Simulation summary

r2SCAN run on Hf2RuAl3 (P63/mmc), +3.6% uniaxial strain along [11-20] finished: V/N = 17 Å3/atom
r2SCAN run on Ir₈W (#139) finished: V/N = 14 Å3/atom
PET-OMat-S (machine-learned potential) run on W2S3 (P21/m) finished: V/N = 17 Å3/atom
HSE06 run on Ga₅Ni₂Ba (#71) finished: V/N = 18 Å3/atom
PBEsol run on Al₃In₄N₂As₅ (#160) finished: V/N = 22 Å3/atom
r2SCAN run on IrZr₂ (#140) finished: V/N = 20 Å3/atom
PBEsol run on ScPt2Ga (P4/mmm) finished: V/N = 16 Å3/atom
PBEsol run on BaEu2Cu6Al3 (C2/m), +3.6% biaxial strain in the (010) plane finished: V/N = 21 Å3/atom
rVV10 run on C₄H₁₂CdI₂N₄O₄ (#43) finished: V/N = 13 Å3/atom
PBEsol0 run on Sc₂MgSe₄ (#82) finished: V/N = 29 Å3/atom
r2SCAN run on Ga2AlPS3 (Cm) finished: V/N = 21 Å3/atom
rVV10 run on C₇H₄BrNO (#4) finished: V/N = 11 Å3/atom [experimental value: volume 11.71 Å³/atom (100 K, diffraction)]
EAM (force field) run on ordered W₀.₅Mo₀.₅ (#227) finished: V/N = 16 Å3/atom
HSE06 run on NiSrO₃ (#186), (112̄0) in-plane biaxial strain of -2.25% finished: V/N = 12 Å3/atom
MACE-MPA-0 (machine-learned potential) run on cubic perovskite NbKO₃, +1% uniaxial deformation along [001] finished: V/N = 13 Å3/atom [experimental value: unstrained NbKO3 (P4mm): volume 12.98 Å³/atom (diffraction)]
HSE06 run on CdK₂GeSe₃S (#35) finished: V/N = 28 Å3/atom
SevenNet-l3i5 (machine-learned potential) run on AlInBaO₄ (#107) finished: V/N = 14 Å3/atom
PBEsol run on Pb₂AuPt (#51) (remark: doubtful: it relaxed to a cell whose proportions differ from the given one's by over 8%) finished: V/N = 23 Å3/atom
r2SCAN run on Mn₂Ag₂NiO₆ (#146) finished: V/N = 11 Å3/atom
MACE-MPA-0 (machine-learned potential) run on IrFe₃ (#71) finished: V/N = 13 Å3/atom
HSE06 run on HfZrB4 (P6/mmm) finished: V/N = 10 Å3/atom
r2SCAN run on GaIn₄B₂P₇ (#44) finished: V/N = 20 Å3/atom
PBEsol run on Zn4SeSTe2 (Fmm2) finished: V/N = 24 Å3/atom
vdW-DF-cx run on KCd2Hg2As3 (R-3m) finished: V/N = 26 Å3/atom